Formula	Symmetry	Case	Functional	Remark	Result	expt.
cubic WO₃	-	-3% uniaxial strain along [110]	PBE	-	theoretical band gap 0.57 eV	unstrained WO3 (P21/c): band gap = 2.6 eV
zinc-blende GaSb	F4̄3m	-	PBE	-	volume 30.0 Å³/atom	-
PdNiGeSi	P21/m	-	PBE	doubtful: it includes the strain energy of another functional's geometry	formation energy -0.42 eV/atom	-
TiO₂	Pca2₁	on the lattice of HfO2	LDA	-	lowest optical phonon at the zone centre (negative if imaginary) -86.78 cm⁻¹; mean electronic relative permittivity 8.294; long-wavelength refractive index (mean over directions) 2.880	unstrained TiO2 (anatase, I41/amd): refractive index = 2.52 (mean index); unstrained TiO2 (rutile, P42/mnm): electronic permittivity = 7 (single crystal, direction not clearly stated)
D022 NbAl₃	-	-	PBEsol	-	lowest optical phonon at the zone centre (negative if imaginary) 174.2 cm⁻¹	-
CdPbSe₂	P4mm	-	r2SCAN+rVV10	-	theoretical band gap 0.00 eV	-
zinc-blende HgSe	-	+1.5% biaxial strain in the (001) plane	PBEsol	-	energy relative to the unstrained cell 1.361 meV/atom; mean in-plane stress, positive in tension 0.527 GPa	-
delta-HAlO₂	Pmn2₁	-	r2SCAN	-	volume 7.1 Å³/atom	volume = 7.05 Å³/atom (diffraction)
PdIrSi₂	P2₁/m	-	LDA	-	volume 14.2 Å³/atom	-
Au	Fm-3m	-	r2SCAN	-	bulk modulus 156 GPa	bulk modulus = 167 GPa
CoNi₃Sn₈	P4/mmm	-	LDA	-	volume 19.1 Å³/atom	-
ordered Na₂S₀.₅Se₀.₅	Amm2	-	PBE	-	hole mass (harmonic mean over directions) 0.472 m_e	-
MnVFeO₄	C2/c	-	PBE+U	-	volume 11.5 Å³/atom	-
ordered TiCl₁.₅Br₁.₅	-	2D sheet	HSE06	doubtful	ionization energy 7.01 eV	-
Li₃As	Fm3̄m	-	PBEsol	-	density 2.832 g/cm³; mean distance to the nearest neighbour 2.632 Å; lattice constant a 6.078 Å; mean distance from the As site to its 8 nearest neighbours 2.632 Å	a = 6.214 Å (powder X-ray diffraction); Li3As (Na3As type, P63/mmc): density = 2.42 g/cm³
half-Heusler YPtSb	-	+1% biaxial strain in the (001) plane	PBE	-	volume 24.4 Å³/atom	unstrained YPtSb (F-43m): volume = 23.05 Å³/atom (diffraction)